| Formula | Space group | System | Theory | Result | experiment |
|---|---|---|---|---|---|
| InAl2As3 | P3m1 | - | r²SCAN | length of lattice vector a 4.100 angstrom; c-axis length 20.30 angstrom | - |
| Hf4S2Se5Te | No. 6 | substitutional Sb impurity at the Se site (site 4 of 5), 1 out of 20 | r2SCAN+D3(BJ) | length of lattice vector a 6.487 angstrom; lattice parameter b 3.738 angstrom; c-axis length 12.58 angstrom; average of the 3 shortest interatomic distances from the doping site 2.894 angstrom; relative change in volume per atom -0.288 % | - |
| Sn2Si5C6Ge | No. 160 | - | r²SCAN | length of lattice vector a 3.299 angstrom; c-axis length 58.54 angstrom | - |
| chalcopyrite copper gallium telluride | - | substitutional Zr impurity at the Ga site, 1 out of 8 | r²SCAN | length of lattice vector a 6.046 angstrom; c-axis length 12.16 angstrom; average of the 4 shortest interatomic distances from the doping site 2.795 angstrom; relative change in volume per atom 1.644 % | - |
| HgCd2Mg3S6 | No. 156 | - | r²SCAN | length of lattice vector a 4.100 angstrom; c-axis length 19.90 angstrom | - |
| Sc4STe5 | C2/m | - | r²SCAN | length of lattice vector a 17.62 angstrom; lattice parameter b 4.010 angstrom; c-axis length 8.191 angstrom; calculated density 4.999 g cm⁻³; average nearest-neighbor distance 2.818 angstrom; lattice parameter β (conventional cell) 102.7 deg | - |
| monoclinic AlNbO4 | C2/m | As substituting for Al, 1 in 6 | GGA-PBEsol | length of lattice vector a 12.23 angstrom; lattice parameter b 3.807 angstrom; c-axis length 6.497 angstrom; average of the 6 shortest interatomic distances from the doping site 2.110 angstrom; relative change in volume per atom 2.527 % | - |
| Ni2La2GeSi | No. 187 | - | r²SCAN | length of lattice vector a 4.083 angstrom; c-axis length 8.698 angstrom; calculated density 6.558 g cm⁻³; average nearest-neighbor distance 2.635 angstrom; shortest interatomic distance 2.357 angstrom | - |
| Pd5YSi | No. 123 | substitutional Au impurity at the Pd site (12-fold site), 1 out of 20 | r²SCAN | length of lattice vector a 4.032 angstrom; c-axis length 7.066 angstrom; average of the 12 shortest interatomic distances from the doping site 2.915 angstrom; relative change in volume per atom 0.616 % | - |
| Ba2Mg3In4Al | C222 | - | r²SCAN | length of lattice vector a 6.791 angstrom; lattice parameter b 6.828 angstrom; c-axis length 12.40 angstrom | - |
| Y8GeTe3Se3 | No. 166 | substitutional S impurity at the Te site, 1 out of 6 | r²SCAN | length of lattice vector a 8.282 angstrom; c-axis length 20.63 angstrom; average of the 6 shortest interatomic distances from the doping site 2.834 angstrom; relative change in volume per atom -2.347 % | - |
| CuCaO2 | No. 123 | substitutional S impurity at the O site, 1 out of 16 | r²SCAN | length of lattice vector a 3.890 angstrom; c-axis length 3.214 angstrom; average of the 2 shortest interatomic distances from the doping site 2.091 angstrom; relative change in volume per atom 4.588 % | - |
| ordered Sn0.6Ge0.2Si0.2 | No. 8 | - | r²SCAN | length of lattice vector a 7.557 angstrom; lattice parameter b 4.363 angstrom; c-axis length 18.00 angstrom | - |
| Ta2AlLaO8 | No. 3 | - | HSE | length of lattice vector a 4.935 angstrom; lattice parameter b 5.679 angstrom; c-axis length 5.177 angstrom; calculated density 7.515 g cm⁻³; average nearest-neighbor distance 1.950 angstrom; lattice parameter β (conventional cell) 92.94 deg | - |
| CoMnGe | No. 194 | - | GGA-PBEsol | length of lattice vector a 4.021 angstrom; c-axis length 5.023 angstrom | a = 4.087, c = 5.316 Å (hexagonal Ni2In-type, X-ray diffraction) |
| In2Ni9Sc | No. 12 | substitutional Ga impurity at the In site, 1 out of 6 | r²SCAN | length of lattice vector a 8.277 angstrom; lattice parameter b 4.780 angstrom; c-axis length 8.280 angstrom; average of the 16 shortest interatomic distances from the doping site 2.871 angstrom; relative change in volume per atom -0.858 % | - |